crystal  space group  case  theory  remark  result  experiment
CoNiGeSi  Pmc2<sub>1</sub>  under biaxial strain of -1.5% in the (100) plane  GGA-PBE  -  a-axis length 3.348 angstrom; lattice parameter b 5.817 angstrom; unit-cell edge length c 5.205 angstrom; density 7.152 g/cm3; average nearest-neighbour interatomic distance 2.302 angstrom; shortest bond length from Si to its first coordination sphere 2.286 angstrom  -
NaBiO<sub>2</sub>  R-3m  under biaxial strain of +4.5% in the (10-10) plane  SevenNet-0+D3(BJ) (machine-learned potential)  -  mean atomic volume 15.9 A^3/atom  unstrained NaBiO2 (C2/c): volume = 15.60 Å³/atom (diffraction)
Nb<sub>2</sub>S<sub>5</sub>  C2  -  GGA-PBE  without LO-TO splitting  highest phonon wavenumber at q = 0 (without LO–TO splitting) 435 cm^-1  -
ZnTe  P6<sub>4</sub>22  -  LDA  -  lowest Γ-point phonon frequency excluding acoustic modes (imaginary reported as negative) 37.09 cm^-1  -
Mn<sub>6</sub>GaBi  P-6m2  -  SevenNet-0 (machine-learned potential)  -  enthalpy of formation 0.25 eV per atom  -
ordered Zr<sub>0.5</sub>Ti<sub>0.5</sub>Se<sub>2</sub>  P-4m2  pressurized to 1 GPa  PBE+D3(BJ)  -  mean atomic volume 21.8 A^3/atom  Zr0.5Ti0.5Se2 (P2/m) at ambient pressure: volume = 23.13 Å³/atom (diffraction)
Ag<sub>12</sub>Sn<sub>3</sub>Sb  Pmm2  -  PET-OMat-S (machine-learned potential)  -  mean atomic volume 19.6 A^3/atom  -
TaAs2  C2/m  -0.8% biaxial strain in the (010) plane  GGA-PBEsol  -  mean atomic volume 17.5 A^3/atom  -
LaAlSe<sub>3</sub>  I-4m2  -  HSE  -  calculated minimum vertical band gap 0.665 eV  -
ZrNb3C2N2  P-3m1  P-3m1 order with 12% unlike pairs  GGA-PBEsol  -  mean atomic volume 11.0 A^3/atom  -
InGaZnO<sub>4</sub>  R3m  -1.5% uniaxial strain parallel to [1-100]  GGA-PBE  -  calculated minimum vertical band gap 1.054 eV  unstrained InGaZnO4 (R-3m): band gap = 3.5 eV (single crystal)
ordered In<sub>0.25</sub>Ga<sub>0.25</sub>Al<sub>0.5</sub>N  I-4  -2.4% uniaxial strain parallel to [100]  r2SCAN+D3(BJ)-ATM  without LO-TO splitting  highest phonon wavenumber at q = 0 (without LO–TO splitting) 731 cm^-1  -
ordered Mg<sub>0.2</sub>Hg<sub>0.4</sub>Zn<sub>0.4</sub>S  Imm2  -  GGA-PBEsol  -  enthalpy of formation -0.73 eV per atom  -
ordered Hf<sub>0.6</sub>Zr<sub>0.4</sub>N  Immm  -1.5% uniaxial strain parallel to [010]  GGA-PBEsol  -  longest Hf bond length in the first coordination shell 2.271 angstrom; avg. transverse strain ε<sub>T</sub> 0.254 %  -
ordered Sn<sub>0.25</sub>Si<sub>0.75</sub>  P-4m2  same cell size and shape as Si<sub>3</sub>Ge  MACE-MPA-0 (machine-learned potential)  without LO-TO splitting  highest phonon wavenumber at q = 0 (without LO–TO splitting) 514 cm^-1  -
MgGdGa  P-62m  -  GGA-PBEsol  -  mean atomic volume 22.3 A^3/atom  -
WMoS3Se  P3m1  -  GFN1-xTB (tight binding)  -  mean atomic volume 17.7 A^3/atom  -
ordered W<sub>0.5</sub>Mo<sub>0.5</sub>O<sub>3</sub>  Pmc2<sub>1</sub>  -  r2SCAN+rVV10  -  calculated minimum vertical band gap 2.668 eV  -
CuGe<sub>2</sub>Sn<sub>3</sub>O<sub>6</sub>  P4mm  -  LDA  -  largest on-site spin moment 0.000 μ_B  -
IrPt<sub>3</sub>Ni<sub>4</sub>Si<sub>8</sub>  Pm  -  GGA-PBEsol  -  shortest bond length from Si to its first coordination sphere 2.256 angstrom; longest Si bond length in the first coordination shell 2.857 angstrom  -
Al<sub>3</sub>Ni<sub>2</sub>  R-3m  -  r²SCAN  -  enthalpy of formation -0.11 eV per atom  Al3Ni2 (P-3m1): formation enthalpy = -67.5 kcal/mol, or -0.585 eV/atom (298 K)
Ge2SSe3  C2  -  r²SCAN  without LO-TO splitting  highest phonon wavenumber at q = 0 (without LO–TO splitting) 365 cm^-1  -
PbSiGe2  P-4m2  +1.5% shear strain between [100] and [001]  GGA-PBEsol  -  average DOS within approximately ±0.2 eV of the Fermi level 0.091 states/eV per atom; elastic strain energy 0.638 meV atom⁻¹; shearing stress 0.532 GPa  -
TiMo  Cmmm  -  PET-OMAD-S (machine-learned potential)  -  mean atomic volume 15.4 A^3/atom  -
rhombohedral Al<sub>4</sub>C<sub>3</sub>  R-3m  -1.2% uniaxial strain parallel to [1-100]  MACE-MPA-0 (machine-learned potential)  -  mean atomic volume 11.6 A^3/atom  unstrained Al4C3 (R-3m): volume = 11.42 Å³/atom (diffraction)
VAlO3  R32  +0.5% biaxial strain in the (0001) plane  MACE-MPA-0 (machine-learned potential)  -  mean atomic volume 9.7 A^3/atom  -
ordered InGa<sub>0.5</sub>Al<sub>0.5</sub>S<sub>3</sub>  R3  R3 configuration, 88% heteroatomic pairs  LDA  -  direction-averaged hole mass m<sub>h</sub> (harmonic mean) 0.631 mₑ  -
ZnNiTe<sub>2</sub>  P-3m1  -  SevenNet-0 (machine-learned potential)  -  lowest Γ-point phonon frequency excluding acoustic modes (imaginary reported as negative) 31.56 cm^-1  -
ZrPtSi<sub>4</sub>  Amm2  pressurized to 6 GPa  r²SCAN  -  calculated energy band gap 0.00 eV  -
wurtzite AlN  -  under biaxial strain of +1.6% in the (10-10) plane  LDA  without LO-TO splitting  highest phonon wavenumber at q = 0 (without LO–TO splitting) 716 cm^-1  AlN (F-43m): highest zone-centre phonon = 646 cm⁻¹ (film, infrared spectroscopic ellipsometry)
ordered Ta<sub>0.5</sub>Nb<sub>0.5</sub>N  Imm2  -  GGA-PBEsol  without LO-TO splitting  highest phonon wavenumber at q = 0 (without LO–TO splitting) 595 cm^-1  -
InScZnO<sub>4</sub>  R3m  -  TPSS  -  conduction-band effective mass 0.27 mₑ  -